Computed values

GGA-PBEsol gives the hexagonal close-packed zinc(0001) surface (20.9 Å film) a computed band gap of 0.00 eV. As measured, bulk Zn (P63/mmc) has a band gap of 0 eV (a metal, no gap).

GGA-PBEsol predicts that the rhombohedral ordered SnS<sub>0.2</sub>Se<sub>0.8</sub>(11-20) surface (space group R-3m) (4.2 Å film) has a computed band gap of 1.18 eV.

GGA-PBEsol predicts that the (11-20) facet of K4ZnCSe (space group R3m) (11.1 Å film) has a computed band gap of 0.00 eV.

MS2 predicts that trigonal Al<sub>2</sub>GaP<sub>3</sub> (space group P3m1) has a computed band gap of 1.91 eV.

PBE+D3(BJ) gives HfSnS2Te2 (space group Pm) a computed band gap of 0.00 eV.

PBE+D3(BJ) gives the tetragonal lanthanum dicarbide(001) surface (space group I4/mmm) (16.3 Å film) a computed band gap of 0.00 eV. Experimentally, bulk LaC2 (I4/mmm) has a band gap of 0 eV (a metal, no gap).

r²SCAN gives the delta-Ni<sub>2</sub>Al<sub>3</sub>(0001) surface (19.6 Å film) a computed band gap of 0.00 eV.

PBE+D3 gives rhombohedral ordered Mg<sub>0.4</sub>Zn<sub>0.6</sub>Te (space group R3m) a computed band gap of 1.48 eV.